crystal, symmetry, system, theory, remark, result, expt.
PdAs2O6, "P-31m, No. 162", "(11-20) slab, thickness t = 7.3 Å", r2SCAN, -, mean NN distance 1.816 Å; geometric slab thickness excluding atomic radii 6.600 Å; minimum distance between any two atoms 1.702 Å, -
GaCrCu2O4, "C2/m, No. 12", "lead substituting for copper, site fraction 1/8", HSE06, doubtful, calculated largest gap near E_F 1.035 eV; total spin magnetic moment of the cell 0.000 μB; max. atomic spin moment m_s 2.862 μB, "CuGa0.5Cr0.5O2 (alloy, rhombohedral delafossite, R-3m): band gap 2.79 eV (film, 300 K, UV-Vis transmittance)"
ZrY4Si3, "P-31m, No. 162", "hafnium substituting for zirconium, site fraction 1/4", optPBE-vdW, -, substitution energy E_sub 0.20 eV, -
Ag4Cu, P4/nmm, "(001) surface, 19.1 Å film", r²SCAN+D3(BJ), -, DOS near E_F (about ±0.2 eV) 0.268 states/eV per atom, -
Zn4HgSTe4, "R3m, No. 160", "(11-20) slab, thickness t = 4.3 Å", r²SCAN+rVV10, -, surface energy 0.28 J/m^2, -
RuLaMg, "P31m, No. 157", "nickel substituting for ruthenium (next to 3 La and 6 Mg), site fraction 1/9", r2SCAN, -, length of lattice vector a 7.343 Å; c 4.241 Å; ⟨d⟩ from the doped site to its 9 NNs 2.852 Å; ΔV_atom/V_atom 0.018 %, -
Bi3Sn3Cu5Au, "P3m1, No. 156", -, vdW-DF-C09, -, DOS near E_F (about ±0.4 eV) 0.390 states/eV per atom, -
CoCr2Te4, C2/m, -, MACE-MPA-0 (machine-learned potential), -, formation enthalpy -0.16 eV/atom, -
ZrHfCS, "R3m, No. 160", -, r²SCAN+rVV10, -, formation enthalpy -1.61 eV/atom, -
SnAs, -, "(100) slab, thickness ≈ 8 Å, Pb substituted for the outermost Sn", PBEsol, -, calculated band gap 0.00 eV, -
MoWTaTi, "F-43m, No. 216", "rhenium substituting for molybdenum, site fraction 1/8", MACE-MPA-0 (machine-learned potential), -, substitution energy E_sub -0.64 eV, -
CuPtCo, "P4mm, No. 99", -, HSE06, -, calculated band gap 0.00 eV, -
Ti4SnN2O, P-6m2, "neutral Ti vacancy (3-fold site), 32-atom cell", LDA, -, DOS near E_F (about ±0.4 eV) 0.495 states/eV per atom, -
TaTi2Ge, "P4/mmm, No. 123", "(110) slab, thickness t = 9.4 Å", HSE06, doubtful: it includes the strain energy of another functional's geometry, surface energy 2.00 J/m^2, -
Ni2Ir, "I4/mmm, No. 139", -, HISS, -, DOS near E_F (about ±0.4 eV) 0.737 states/eV per atom, -
Zn3MgSe3Te, "R3m, No. 160", "(11-20) slab, thickness t = 10.3 Å", PET-MAD-S 1.6 (machine-learned potential), -, surface energy 0.40 J/m^2, -